How well do first-principles methods describe ZrMn6Sn6 (P6/mmm)?

### Lattice constant c
| source | value | notes |
|---|---|---|
| GGA-PBEsol | 8.823 Å | calculated |
| GGA-PBE | 8.954 Å | calculated |
| measured | 8.992 Å | 300 K, neutron powder diffraction |

### Lattice constant a
| source | value | notes |
|---|---|---|
| GGA-PBEsol | 5.321 Å | calculated |
| GGA-PBE | 5.4 Å | calculated |
| measured | 5.462 Å | 300 K, neutron powder diffraction |